Computed values

1. GaAlWO6 (P-421m), +0.5% biaxial strain in the (001) plane: PBE V/N 10.4 Å³ per atom
2. ThGa (Pnma), -0.75% uniaxial strain along [001]: PBEsol V/N 24.6 Å³ per atom; vs measured: unstrained ThGa (Pnma): volume = 25.58 Å³/atom (diffraction)
3. Sn (P63/mmc): PBE V/N 36.8 Å³ per atom; vs measured: Sn (I41/amd): volume = 27.06 Å³/atom (298 K, diffraction)
4. ordered Hf0.4Zr0.6N (R-3m), +1.2% uniaxial strain along [1-100]: PET-OMAD-S (machine-learned potential) V/N 11.7 Å³ per atom